With rev-vdW-DF2, we obtain for indium monobromide (InBr) in Cmcm ([100] axis strained uniaxially by -1%) a longest distance from In to its first shell of neighbours of 3.851 Å and a mean transverse strain of 0.364 %.

With PW91, we obtain for InGa2AlO6 in Cm (at 12 GPa) a computed band gap of 2.48 eV.

With optB88-vdW, we obtain for Hf3Ni2Si3 in Cmcm ((001) in-plane biaxial strain of +1%) a density of states within about 0.4 eV of the Fermi level of 0.466 states/eV per atom.

With PBEsol, we obtain for In4AsSb3 in Cm a volume of 33.0 Å³ per atom.

With r2SCAN, we obtain for carbon dioxide (CO2) in P4_2/mnm a volume of 9.2 Å³ per atom. In experiments on CO2 (Pa-3), the volume is 14.82 Å³/atom (150 K, diffraction).

With CHGNet 0.3.0 (machine-learned potential), we obtain for hcp elemental ruthenium ((0001) in-plane biaxial strain of +2%) a lowest optical phonon at the zone centre (negative if imaginary) of 104.3 cm⁻¹.

With PET-OMat-S (machine-learned potential), we obtain for CrNiSb in P-62m ((0001) in-plane biaxial strain of +1%) an energy relative to the unstrained cell of 1.143 meV/atom and a mean in-plane stress, positive in tension of 1.068 GPa.

Calculations on BCT-zinc monoxide with PBEsol yield a lattice constant a of 5.528 Å, a lattice constant c of 3.249 Å, a density of 5.445 g/cm³ and a mean distance to the nearest neighbour of 1.942 Å. As measured, ZnO (P63mc) has a density of 5.606 g/cm³ (bulk).

With PBE, we obtain for ZrTi3Si4 in Pm (under +0.75% shear between [001] and [010]) a mean distance to the nearest neighbour of 2.515 Å, a shortest distance from Zr to its first shell of neighbours of 2.638 Å and a longest distance from Zr to its first shell of neighbours of 2.873 Å.

With MACE-MPA-0 (machine-learned potential), we obtain for Ti2Au3In3 in Amm2 (at 3 GPa) a volume of 18.3 Å³ per atom.

With PET-MAD-S 1.6 (machine-learned potential), we obtain for InSi2SbO8 in I-4m2 a volume of 10.7 Å³ per atom.

Calculations on Pb2HfTiS6 in Pmm2 (at 6 GPa) with PBE yield a longest distance from Ti to its first shell of neighbours of 2.441 Å and a change in volume of -13.63 %.